Computed values

* CrSnO4 [Cmmm]: HSE cell volume per atom 11 Å^3/atom
* TaNb3AsBi3 [Pmm2], uniaxial strain ε = -2.4% along [010]: MACE-MPA-0 (machine-learned potential) cell volume per atom 22 Å^3/atom
* InGa2P3 [Cmc21], ε_biax = -2.4% in the (100) plane: GGA-PBEsol cell volume per atom 21 Å^3/atom
* ordered Sc3Al0.5Ga0.5Si2 [C2/m]: r²SCAN cell volume per atom 19 Å^3/atom
* NbAl [P-6m2]: r²SCAN cell volume per atom 17 Å^3/atom
* H5NF2 [Imm2]: PET-MAD-S 1.6+D3(BJ) (machine-learned potential) cell volume per atom 8 Å^3/atom; vs experiment: H5NF2 (Pmna): volume = 7.87 Å³/atom (diffraction)
* Mg3RhAg2 [P4/mmm]: optPBE-vdW cell volume per atom 17 Å^3/atom
* SeO2 [Pmc21], +1% uniaxial strain along [010]: r2SCAN+D3(BJ) cell volume per atom 14 Å^3/atom; vs experiment: unstrained SeO2 (P42/mbc): volume = 14.75 Å³/atom (286 K, diffraction)
* RaCd2P2 [P-3m1]: PET-MAD-S 1.6 (machine-learned potential) cell volume per atom 27 Å^3/atom
* Zn7Se6Te [Imm2]: GGA-PBEsol cell volume per atom 23 Å^3/atom
* YAl2S3 [P-3m1]: HSE cell volume per atom 18 Å^3/atom
* Na2PdO2 [R-3m]: r²SCAN cell volume per atom 16 Å^3/atom
* NaAgHgSiTe4 [I-4]: HISS cell volume per atom 33 Å^3/atom
* RaAuSF [P4/nmm]: PET-MAD-S 1.6 (machine-learned potential) cell volume per atom 23 Å^3/atom
* antiperovskite Mg3NAs [Pm-3m]: HSE cell volume per atom 15 Å^3/atom
* ScCo2Sn [Fm-3m], ε_biax = +1.5% in the (001) plane: r²SCAN cell volume per atom 15 Å^3/atom; vs experiment: unstrained ScCo2Sn (Fm-3m): volume = 14.81 Å³/atom (diffraction)